Calculations on Cu3Au-type PtNi3 (at the lattice parameters of PtCu3) with PBEsol yield an elastic stiffness constant C12 of 140.7 GPa, an elastic stiffness constant C44 of 114.5 GPa, a largest local magnetic moment (spin contribution) of 0.758 Bohr magnetons, a ν_VRH of 0.290, a longitudinal wave velocity of the polycrystalline aggregate of 4.869 km/s and a transverse elastic wave velocity in the polycrystal of 2.646 km/s.
Calculations on ThTi2O6 (thorium titanate) (space group #15) (uniaxial strain ∥ [010]: -0.5%) with PBEsol (remark: without LO-TO splitting) yield a highest optical phonon frequency at Γ of 721 cm⁻¹. As measured, unstrained ThTi2O6 (brannerite (monoclinic), C2/m) has a highest zone-centre phonon of 765 cm⁻¹ (ceramic, Raman spectroscopy).
Calculations on GeSi4C5 (space group #156) (+0.5% equibiaxial strain in (0001)) with PBEsol yield an average electron effective mass of 0.34 mₑ.
Calculations on PbSe (space group Cmcm) (+2.4% uniaxial strain along [100]) with LDA yield a lowest zone-centre optic mode frequency (negative when imaginary) of 31.99 cm⁻¹.